Li3Sb (lithium antimonide) [Fm-3m, #225], biaxially strained by +1.6% in the (001) plane, cell otherwise fixed by PBEsol+D3(BJ) → calculated band gap 0.65 eV [measured: unstrained Li3Sb (β, Fm-3m): band gap = 1.25 eV]
Ga4As3Sb [I-42m, #121] by HSE06 → calculated band gap 1.07 eV [measured: GaAs0.75Sb0.25 (alloy, F-43m): band gap = 1.08 eV (film, 300 K, photoemission)]
fluorite cadmium fluoride, biaxially strained by +0.75% in the (001) plane by HSE06 → calculated band gap 5.18 eV [measured: unstrained CdF2 (Fm-3m): band gap = 8.0 eV (approximate)]
zincite (zinc oxide), biaxially strained by +1% in the (0001) plane by HSE06 → calculated band gap 2.52 eV [measured: unstrained ZnO (P63mc): band gap = 3.4 eV]